## C<sub>10</sub>H<sub>10</sub>Br<sub>6</sub>IN<sub>2</sub>P [C2/m], pressure: 3 GPa
rVV10 results
volume per atom: 13.9 Å3/atom

## Si<sub>2</sub>Se<sub>3</sub> [P-31m]
r2SCAN+rVV10 results
volume per atom: 22.4 Å3/atom

## Mg<sub>3</sub>Hg<sub>3</sub>S<sub>4</sub>Se<sub>2</sub> [P3m1]
r2SCAN0 results
volume per atom: 25.1 Å3/atom

## Co<sub>3</sub>RhAl<sub>4</sub> [Im-3m]
MACE-MPA-0 (machine-learned potential) results
volume per atom: 12.1 Å3/atom

## anatase-type ZrO2 [I41/amd]
MACE-MPA-0 (machine-learned potential) results
volume per atom: 15.0 Å3/atom
lab value: ZrO2 (P21/c): volume = 11.72 Å³/atom (diffraction)

## CuBS2 [I-42d], +1.6% biaxial strain in the (100) plane
PET-OMAD-S (machine-learned potential) results
volume per atom: 14.0 Å3/atom

## LaFBr<sub>2</sub> [P6<sub>3</sub>/mmc]
HSE06+D3 results
volume per atom: 27.4 Å3/atom

## LaCrCl<sub>2</sub>F<sub>4</sub> [I4/mmm], collinear AFM, moments changing sign from one (110) plane to the next
r2SCAN+rVV10 results
volume per atom: 22.7 Å3/atom

## C4OS5 [Pc], at 8 GPa
HSE06+D3 results
volume per atom: 13.9 Å3/atom
lab value: C4OS5 (Pc) at ambient pressure: volume = 18.66 Å³/atom (294 K, diffraction)

## AgGaTe<sub>2</sub> (silver gallium telluride) [Amm2]
GGA-PBEsol results
volume per atom: 30.3 Å3/atom
lab value: AgGaTe2 (I-42d): volume = 29.51 Å³/atom (diffraction)

## MgMn<sub>2</sub>NbO<sub>6</sub> [P1]
r²SCAN results
volume per atom: 10.9 Å3/atom

## Fe2TlTe3 [Cmcm]
MACE-MPA-0 (machine-learned potential) results
volume per atom: 28.3 Å3/atom

## Sc<sub>2</sub>ZrIn [P4/mmm]
PET-OMat-S (machine-learned potential) results
volume per atom: 23.2 Å3/atom

## LiRuPb<sub>2</sub>O<sub>6</sub> [I4/m]
r²SCAN results
volume per atom: 12.0 Å3/atom

## ordered Mg<sub>0.25</sub>Hg<sub>0.25</sub>Zn<sub>0.25</sub>Cd<sub>0.25</sub>S [Cm]
PET-OMAD-S (machine-learned potential) results
volume per atom: 22.8 Å3/atom

## TiWRu<sub>3</sub>Co<sub>2</sub>Ni [I2<sub>1</sub>2<sub>1</sub>2<sub>1</sub>], pressure: 2 GPa
r²SCAN results
volume per atom: 12.7 Å3/atom

## Na2HF [P4/mmm]
PET-MAD-S 1.6+D3(BJ) (machine-learned potential) results
volume per atom: 12.2 Å3/atom

## Ba<sub>2</sub>ZnBi<sub>2</sub> [Cmc2<sub>1</sub>]
r²SCAN results
volume per atom: 38.5 Å3/atom
lab value: Ba2ZnBi2 (Ibam): volume = 36.96 Å³/atom (200 K, diffraction)

## Pb<sub>2</sub>Sc<sub>2</sub>O<sub>5</sub> [C2/m]
r²SCAN results
volume per atom: 15.6 Å3/atom

## MgCd<sub>2</sub>P<sub>2</sub> [P-3m1]
SevenNet-0 (machine-learned potential) results
volume per atom: 21.1 Å3/atom

## BaSrScBiO<sub>6</sub> [R3]
HSE results
volume per atom: 14.2 Å3/atom

## V3Se [I-42m]
r²SCAN results
volume per atom: 13.6 Å3/atom

## La<sub>3</sub>CuPbS<sub>7</sub> [P6<sub>3</sub>]
HSE results
volume per atom: 23.8 Å3/atom

## MnAl12 [Im-3], +0.75% biaxial strain in the (001) plane
GGA-PBEsol results
volume per atom: 15.9 Å3/atom

## C<sub>7</sub>H<sub>10</sub>O<sub>5</sub> [P2<sub>1</sub>], pressure: 2 GPa
PET-MAD-S 1.6+D3(BJ) (machine-learned potential) results
volume per atom: 7.9 Å3/atom
lab value: C7H10O5 (P21) at ambient pressure: volume = 9.03 Å³/atom (100 K, diffraction)

## PtFe4Ni3 [C2]
GGA-PBEsol results
volume per atom: 11.5 Å3/atom

## TiV<sub>15</sub> [Pm-3m]
GGA-PBEsol results
volume per atom: 13.2 Å3/atom

## Ba4ZnAg2Al [Pmm2], Pmm2 order with 50% unlike pairs
MACE-MPA-0 (machine-learned potential) results
remark: doubtful: it relaxed to a cell whose proportions differ from the given one's by over 8%
volume per atom: 36.7 Å3/atom

## KTlZn2P2 [P-3m1]
SCAN results
volume per atom: 23.7 Å3/atom

## ordered Si<sub>0.5</sub>Sn<sub>0.5</sub> [P3m1]
r²SCAN results
volume per atom: 27.2 Å3/atom

## Sr2LuInTe4 [P2/m], P2/m order with 46% unlike pairs
GGA-PBEsol results
volume per atom: 33.2 Å3/atom

## ordered LaGe<sub>0.25</sub>Si<sub>0.75</sub> [Pmm2], +0.75% isotropic strain within the (001) plane
GGA-PBEsol results
volume per atom: 25.3 Å3/atom